Simulation summary

crystal & symmetry & case & method & computed minimum direct band gap [eV] & measured \\
\hline
cubic SrBa₂SO₆ & Fm3̄m & - & DFT-LDA & 3.885 & - \\
Rb2AgAlCl6 & Fm-3m & - & DD-r²SCANH & 5.597 & - \\
rhombohedral AlCdSbSe & R3m & (0001)-plane biaxial strain: -1% & evGW0@r²SCAN & 1.521 & - \\
rhombohedral ZnCdSeTe & R3m & under biaxial strain of +1.6% in the (101̄0) plane, other dimensions fixed & DFT (PBEsol) & 0.482 & - \\
trigonal B₃PAsSb & P3m1 & - & r²SCAN0 & 3.049 & - \\
AlSiS & R-3m & at 1 GPa & r²SCAN+D3(BJ) & 1.999 & - \\
orthorhombic BaSi2 & Pnma & -0.8% biaxial strain in the (010) plane & HSE06 hybrid DFT & 1.424 & BaSi2 (Pnma): smallest direct gap = 1.39 eV (film, 500 nm, 295 K, direct absorption edge from photocurrent spectrum) \\
berndtite (tin(IV) sulfide) & P3̄m1 & (101̄0)-plane biaxial strain: +1.6% & r²SCANh & 2.792 & unstrained SnS2 (P-3m1): smallest direct gap = 2.88 eV (optical measurement) \\